Computed values

SevenNet-l3i5 (machine-learned potential) gives CuCo2Ni [I4/mmm] (remark: without LO-TO splitting) a highest optical phonon frequency at Γ of 304 cm-1.
SevenNet-0 (machine-learned potential) gives Al11NiTa4 [C222] (remark: without LO-TO splitting) a highest optical phonon frequency at Γ of 337 cm-1.
MACE-MPA-0+D3(BJ) (machine-learned potential) gives ordered Hf0.25Zr0.75O2 [R-3m] (remark: without LO-TO splitting) a highest optical phonon frequency at Γ of 660 cm-1.
MACE-MPA-0 (machine-learned potential) predicts that Fe2RhCo [Cmmm] (remark: without LO-TO splitting) has a highest optical phonon frequency at Γ of 272 cm-1.
PBEsol predicts that ordered CdS0.5Se0.5 [P4/mmm] (under uniaxial strain of -1.6% in the [001] direction) (remark: without LO-TO splitting) has a highest optical phonon frequency at Γ of 219 cm-1.
MACE-MPA-0 (machine-learned potential) gives AlGaPSb [R3m] ((0001) biaxial strain, ε = +2%) (remark: without LO-TO splitting) a highest optical phonon frequency at Γ of 342 cm-1.
PBE gives wurtzite InP [P63mc] (remark: without LO-TO splitting) a highest optical phonon frequency at Γ of 315 cm-1. In the lab, InP (zinc blende, F-43m) shows a highest zone-centre phonon of 302 cm⁻¹ (confocal micro-Raman).
r²SCAN predicts that AsNbO6Pb [P312] (remark: without LO-TO splitting) has a highest optical phonon frequency at Γ of 739 cm-1.
WC gives C5Si3 [P-43m] ((001) biaxial strain, ε = -2.25%) (remark: without LO-TO splitting) a highest optical phonon frequency at Γ of 929 cm-1.
MACE-MPA-0 (machine-learned potential) predicts that In6Sn [C2/m] (remark: doubtful: it relaxed to a cell whose proportions differ from the given one's by over 8%; without LO-TO splitting) has a highest optical phonon frequency at Γ of 98 cm-1.
r²SCAN predicts that MoP [P-6m2] (remark: without LO-TO splitting) has a highest optical phonon frequency at Γ of 409 cm-1. Experimentally, MoP (P-6m2) has a highest zone-centre phonon of 409 cm⁻¹ (single crystal, Raman at room temperature).
r²SCAN gives zinc-blende HgSe ((111) biaxial strain, ε = +2.4%) (remark: without LO-TO splitting) a highest optical phonon frequency at Γ of 111 cm-1. As measured, unstrained HgSe (F-43m) has a highest zone-centre phonon of 133 cm⁻¹ (90 K, Raman scattering).